Simulation summary

## MnZnTiO4 (space group P4122)
PBE+U results
lattice constant a: 6.149 Å
c: 8.576 Å

## Au (space group I4/mmm, tetragonal)
PBEsol results
atomic volume: 17.4 Å³ per atom
expt.: Au (Fm-3m): volume = 16.88 Å³/atom (293 K, diffraction)

## PbTaO₃Se (space group Amm2, orthorhombic)
MACE-MPA-0 (machine-learned potential) results
atomic volume: 22.4 Å³ per atom

## NbTa₅C₆ (space group P3̄m1, trigonal)
PBEsol results
mass density: 13.49 g/cm³
mean nearest-neighbour distance: 2.218 Å
lattice constant a: 3.143 Å
c: 15.39 Å
mean bond length between the Nb site and its 6 nearest neighbours: 2.231 Å

## SnSi₃O₈ (space group C2, monoclinic)
LAK results
remark: doubtful
reciprocal of the direction-averaged inverse hole effective mass: 4.445 m_0

## 4H-SiC (space group P6₃mc, hexagonal), P = 3 GPa
TPSS results
calculated electronic band gap: 2.36 eV
expt.: SiC (4H, P63mc) at ambient pressure: band gap = 3.23 eV (300 K)

## PbTiO₃ (space group P4/mbm, tetragonal)
LDA+U results
relative total energy (Pm3̄m phase taken as zero): 0.00 meV per atom

## Ni3Al4 (space group C2/m)
r2SCAN results
remark: doubtful: it includes the strain energy of another functional's geometry
E_form: -0.39 eV per atom

## PbSiAs₂ (space group P3m1, trigonal)
PBE results
N(E) within ~0.2 eV of EF: 0.342 states/eV per atom
avg. Fermi velocity vF: 6.431 10⁵ m/s

## ScBi₂FeO₆ (space group R3, rhombohedral), +2% biaxial strain in (0001), no Poisson relaxation
r2SCAN results
remark: not the ground state
net magnetization: 0.50 μB/atom

## CoAg₂Cu (space group P2/m, monoclinic)
EAM (force field) results
bulk elastic modulus: 135 GPa

## K₄AlTaCl₁₂ (space group R3̄m, rhombohedral), (101̄0) biaxial strain, ε = +2.4%
MACE-MPA-0 (machine-learned potential) results
remark: doubtful: it relaxed to a cell whose proportions differ from the given one's by over 8%
atomic volume: 32.0 Å³ per atom